Y3Sc4N7 [R-3m] by MN12-SX -> calculated largest Eg near the Fermi energy 1.167 eV, calculated highest occupied to lowest unoccupied eigenvalue gap 1.167 eV
Ga3AlN4 [R3m], (11-20) surface, 6.3 Å film by r²SCAN+D4 -> E_vac − E_VBM 5.93 eV
BaSrGeAs2 [P2_1] by r²SCAN -> mean bond length at the Ba site for 7-fold coordination 3.386 Å, mean bond length at the Sr site for 7-fold coordination 3.327 Å
La2Ir2Cu [C2/m], neutral antisite Cu on the Ir sublattice, calculated in a cell of 30 atoms by mTASK -> near-Fermi-level density of states (DOS, window half-width ≈ 0.4 eV) 0.514 states/eV per atom
VPd2Au [R3m] by HSE06 -> near-Fermi-level density of states (DOS, window half-width ≈ 0.2 eV) 0.675 states/eV per atom, average Fermi velocity 5.509 10⁵ m/s
TaRu3Al2 [P4/mmm] by PET-MAD-S 1.6 (machine-learned potential) -> enthalpy of formation -0.74 eV atom⁻¹
(100)-oriented Au8Zn2Sn surface [C2/m], thickness t = 14.1 Å by optB88-vdW (remark: doubtful: it includes the strain energy of another functional's geometry) -> γ_surf 1.08 J m⁻²
CaMnF6 [Fm-3m], Fe-for-Mn substitution, 1 out of 4 by WC -> net spin magnetisation per cell 13 Bohr magnetons, largest local spin magnetic moment μ_spin 3.298 Bohr magnetons
(11-20)-oriented InGa3P3As surface [R3m], thickness t = 9.9 Å by r²SCAN -> E_vac − E_CBM 4.17 eV
Sn2PtSe2S4 [Cm] by GW (G0W0 from r²SCAN) -> calculated energy band gap 1.83 eV
(11-20)-oriented LiReO3 surface [R3c], thickness t = 7.6 Å by PET-OMat-S (machine-learned potential) -> γ_surf 1.14 J m⁻²
(10-10)-oriented CsKNaP surface [P-3m1], thickness t = 9.0 Å by r²SCAN -> γ_surf 0.28 J m⁻²
(311)-oriented diamond cubic Sn surface, hydrogen-terminated film, 9.9 Å thick by PBEsol -> calculated direct gap Eg,dir 0.656 eV; vs experiment: bulk Sn (Fd-3m): band gap 0 eV (at an unstated temperature)
hexagonal GdInO3, Y-for-Gd substitution (site 2 of 2), 1 out of 6 by PBEsol -> unit-cell parameter a 6.323 Å, lattice parameter c 12.28 Å, average distance from the impurity site to the 7 nearest atoms 2.344 Å, per-atom volume change ΔV/V0 -0.433 %
(100)-oriented Ta6CrRu surface [I4/mmm], thickness t = 11.2 Å by vdW-DF-cx (remark: doubtful: it includes the strain energy of another functional's geometry) -> γ_surf 3.21 J m⁻²
InAl2NAs2 [I-4m2], neutral As monovacancy, calculated in a cell of 30 atoms by r²SCAN -> average displacement of first-nearest-neighbor atoms away from the defect site -0.221 Å, largest displacement of a host atom 0.518 Å
MgCd2Hg2Se5 [I-4m2], (100) surface, 8.6 Å film by r²SCAN -> E_vac − E_CBM 4.50 eV
triclinic BiNbO4, H-for-O substitution (site 8 of 8), H doping level: 6.25% by HSE06 -> calculated largest Eg near the Fermi energy 3.335 eV, calculated highest occupied to lowest unoccupied eigenvalue gap 0.000 eV; vs experiment: undoped BiNbO4 (P-1): band gap 3.36 eV (powder, diffuse reflectance)
(100)-oriented Cs3AgF4 surface [Immm], thickness t = 4.0 Å by HSE06 -> E_vac − E_CBM 0.68 eV
(100)-oriented NbFeGe surface [Pnma], thickness t = 12.5 Å by HSE03 -> calculated energy band gap 0.00 eV
InGa3Al4As8 [C2], neutral Ga monovacancy (site 2 of 2), calculated in a cell of 32 atoms by LAK -> calculated largest Eg near the Fermi energy 1.149 eV, calculated highest occupied to lowest unoccupied eigenvalue gap 0.000 eV
IrAu2Zn6 [C2/m] by SevenNet-l3i5 (machine-learned potential) -> mean atomic volume 15.2 Å³/atom
MgYPd4SnPb [C2/m] by r²SCAN -> enthalpy of formation -0.68 eV atom⁻¹
CdZnSe2 [I-42d] by r²SCAN -> calculated largest Eg near the Fermi energy 1.358 eV, calculated highest occupied to lowest unoccupied eigenvalue gap 1.358 eV; vs experiment: CdZnSe2 (alloy, F-43m): band gap 2.1 eV (experimental value quoted from Adachi's 2009 compilation)
HfNbCr4 [F-43m], Mn-for-Cr substitution, 1 out of 16 by r²SCAN -> near-Fermi-level density of states (DOS, window half-width ≈ 0.4 eV) 0.736 states/eV per atom
(001)-oriented SrCu2In5 surface [C2/m], thickness t = 4.0 Å by PBEsol -> γ_surf 0.84 J m⁻²
MgCd2S3 [Cm], neutral Cd monovacancy (site 4 of 4), supercell size: 36 atoms, reference: pure elements by rSCAN (remark: doubtful: it includes the strain energy of another functional's geometry) -> defect formation enthalpy ΔHf 4.74 eV
Bi2In3SbTe9, neutral antisite Bi on the In sublattice (site 2 of 2) in a sheet, calculated in a cell of 30 atoms by r²SCAN -> vertical distance between the top and bottom atoms 7.434 Å, average displacement of first-nearest-neighbor atoms away from the defect site 0.114 Å, largest displacement of a host atom 0.211 Å
RhIn2, (10-10)-cut slab, thickness ~13 Å, Ga replacing the outermost In atoms by v2-sregTM -> near-Fermi-level density of states (DOS, window half-width ≈ 0.2 eV) 0.470 states/eV per atom
Hf3ZrC2N2 [R3m], neutral C monovacancy (next to 6 Hf), calculated in a cell of 32 atoms by BLYP -> near-Fermi-level density of states (DOS, window half-width ≈ 0.4 eV) 0.256 states/eV per atom
(100)-oriented LaIrAuGa2 surface [P4/nmm], thickness t = 8.6 Å by r²SCAN -> calculated energy band gap 0.00 eV
Au5Sn [R32] by PBEsol (remark: doubtful: two programs disagree under PBEsol) -> real part of the complex refractive index at 193 nm 1.589